Zr4Cu3 (I4/mmm), on the lattice of Ti4Cu3 | DFT-PBEsol | DOS within ~0.2 eV of E_F 0.541 states/eV per atom
Ga6P4SbAs (C222) | DFT-HSE06 | calculated minimum direct band gap 1.523 eV | harmonic average of the effective mass of holes over crystal directions 0.191 m_0
AuS2Br (C2221) | rev-vdW-DF2 | lowest optical phonon frequency at Γ (imaginary shown as negative) 32.66 cm-1
TiSi3O8 (P2/m), biaxial ε_∥ = +1%, (001) plane | DFT-r2SCAN | a 4.328 Å | b 2.759 Å | cell length c 8.569 Å | density 4.221 g/cm^3 | average nearest-neighbor distance 1.805 Å | minimum first-shell distance around O 1.781 Å
chrysene (C18H12) | SCC-DFTB+LJ (tight binding) | calculated bandgap energy 2.9 eV [lab value: optical gap 3.3 eV (20 K, transmission EELS)]
Li2SiSe2S (Cmc21) | DFT-HSE06 | calculated minimum direct band gap 3.541 eV | harmonic average of the effective mass of holes over crystal directions 0.834 m_0
SnBr2 (Pnma), +3% strain along [001], no Poisson relaxation | rev-vdW-DF2 | effective mass of electrons 0.55 m_0
Sn2TaZrO6 (R3m) | DFT-PBEsol | V/N 14 A^3/atom